[GGA-PBEsol] CuAgCl₂ (space group P4/mmm), in the NaAgCl₂ lattice (remark: without LO-TO splitting): highest Γ-point phonon frequency = 170 cm⁻¹
[GGA-PBE] LiNiAl2 (space group Fm-3m), at 8 GPa (remark: without LO-TO splitting): highest Γ-point phonon frequency = 513 cm⁻¹
[PET-MAD-S 1.6 (machine-learned potential)] BaZrO2Se (space group P4/mmm), at 5 GPa (remark: without LO-TO splitting): highest Γ-point phonon frequency = 377 cm⁻¹
[PET-OMat-S (machine-learned potential)] WSiC₂ (space group P3m1) (remark: without LO-TO splitting): highest Γ-point phonon frequency = 845 cm⁻¹
[PET-MAD-S 1.6 (machine-learned potential)] α-quartz silica, under biaxial strain of -1% in the (0001) plane (remark: without LO-TO splitting): highest Γ-point phonon frequency = 1115 cm⁻¹; vs experiment: unstrained SiO2 (P3221): highest zone-centre phonon = 1157 cm⁻¹ (1.5 K, infrared reflectivity fit)
[PBE+D3(BJ)] InGa3SeS3 (space group P3m1), -3% uniaxial strain along [0001], other dimensions held (remark: without LO-TO splitting): highest Γ-point phonon frequency = 338 cm⁻¹
[GGA-PBE] Ge₃C (space group P4̄m2) (remark: without LO-TO splitting): highest Γ-point phonon frequency = 536 cm⁻¹
[GGA-PBE] HgZnSeTe (space group R3m) (remark: without LO-TO splitting): highest Γ-point phonon frequency = 193 cm⁻¹